AM05 gives the niobium molybdenum silicide NbMoSi4 [C2/m] (under an applied pressure of 3 GPa) a calculated energy gap of 0.00 eV.
sX-LDA predicts that CaLa2Ga3 intermetallic [P4/mmm] ([001] axis strained uniaxially by +2.4%) has a calculated energy gap of 0.00 eV.
DFT (LDA) predicts that the cadmium mercury telluride CdHg2Te3 [I-4m2] has a calculated energy gap of 0.00 eV.
PBE0 gives NbSe2Cl2 [C2/m] a calculated energy gap of 2.27 eV.
rev-vdW-DF2 gives ZrCuAl [P-6m2] a calculated energy gap of 0.00 eV.
DFT-PBEsol gives the barium hafnium iron oxide Ba2HfFeO6 [Fm-3m] a calculated energy gap of 0.00 eV.
ωB97X predicts that the barium calcium arsenide BaCa2As2 [P-3m1] (lattice parameters set to BaCa2P2 values) has a calculated energy gap of 6.26 eV.
Measurements on unstrained LaAlO3 (perovskite, R-3c) find a band gap of 5.6 eV. HISS predicts that rhombohedral lanthanum aluminum oxide [R-3c] (-4.5% (0001) biaxial strain) has a calculated energy gap of 5.57 eV.
HSE12s gives Ti6Zn2Al3In [I4mm] a calculated energy gap of 0.00 eV.
DFT-HSE06 gives NiCu5 intermetallic [C2/m] a calculated energy gap of 0.00 eV.
DFT (LDA) gives MgBeGeSiAs4 [I-4] a calculated energy gap of 0.83 eV.
B3PW91 predicts that Ra2AuInO4 [P4/mmm] (-0.75% biaxial strain in the (110) plane) (remark: doubtful: the step to a band edge, which was taken from another method's bands, may not hold here) has a calculated energy gap of 3.11 eV.
rev-vdW-DF2 gives the sodium lithium thallium bromide Na2LiTl2Br5 [C2/m] a calculated energy gap of 3.06 eV.
Measurements on Se (P3121) at ambient pressure find a band gap of 1.86 eV. HSE06+D3(BJ) gives elemental selenium (Se) [C2/m] (under an applied pressure of 3 GPa) a calculated energy gap of 0.00 eV.
rMS-RPBEl gives Y2VIr3 [R-3m] a calculated energy gap of 0.00 eV.
r²SCAN+D3(BJ)-ATM gives the francium osmium fluoride FrOsF6 [R-3m] (under biaxial strain of +2% in the (10-10) plane, other dimensions fixed) a calculated energy gap of 2.16 eV.
DFT-HSE06 gives Nb4ZnAlN2 [P-6m2] a calculated energy gap of 0.00 eV.
As measured, unstrained AlN (wurtzite, P63mc) has a band gap of 6.2 eV (300 K, direct). DFT (LDA) gives wurtzite AlN [P63mc] (-2.25% biaxial strain in the (11-20) plane, other dimensions held) a calculated energy gap of 4.74 eV.
DSH predicts that the cesium tin cadmium telluride Cs2SnCd2Te4 [C2/m] (lattice parameters set to Rb2SnCd2Te4 values) has a calculated energy gap of 1.70 eV.
Experimentally, unstrained Ta3Au (A15, Pm-3n) has a band gap of 0 eV (a metal, no gap). DFT-HSE06 predicts that A15 Ta3Au (+0.5% (001) biaxial strain) has a calculated energy gap of 0.00 eV.
HISS predicts that the magnesium lead tin sulfide MgPb2SnS4 [P2/m] ([100] axis strained uniaxially by -1.2%) has a calculated energy gap of 0.18 eV.
optPBE-vdW predicts that Ta2VCrCo2 intermetallic [C2/m] has a calculated energy gap of 0.00 eV.
Measurements on CuGaS0.5Se1.5 (alloy, I-42d) at ambient pressure find an optical gap of 1.67 eV (absorption). DFT-r2SCAN gives Cu2Ga2Se3S [C2] (under an applied pressure of 2 GPa) a calculated energy gap of 0.86 eV.
DFT-HSE06 predicts that Ni4AuSn3 intermetallic [P4/mmm] has a calculated energy gap of 0.00 eV.
DFT-HSE06 gives AuAg2 intermetallic [C2/m] (-1.5% (001) biaxial strain) a calculated energy gap of 0.00 eV.
HLE17 predicts that SrLu2S2H4 [I4/mmm] (under uniaxial strain of +1% in the [100] direction, other dimensions fixed) has a calculated energy gap of 1.72 eV.
SCAN+rVV10 predicts that Mg2Pt6C [Fm-3m] (on the lattice of Mg2Rh6C) has a calculated energy gap of 0.00 eV.
r²SCAN+SOC gives Cd2SnSiP4 [I-42m] a calculated energy gap of 0.54 eV.
When BaZr0.5Sn0.5O3 (alloy, Pm-3m) is measured, the band gap is 4.2 eV (UV-vis diffuse reflectance at room temperature). evGW0@r²SCAN gives the barium zirconium tin oxide Ba2ZrSnO6 [Fm-3m] a calculated energy gap of 6.40 eV.
DFT-HSE06 gives Mg4SiGeO8 [F-43m] a calculated energy gap of 5.94 eV.
GLLB-SC gives tetragonal calcium wolframate a calculated energy gap of 6.70 eV.
DFT-r2SCAN gives Ruddlesden-Popper Sr3Fe2O6 (+3% shear, axes [001] and [110]) (remark: not the ground state) a calculated energy gap of 0.00 eV.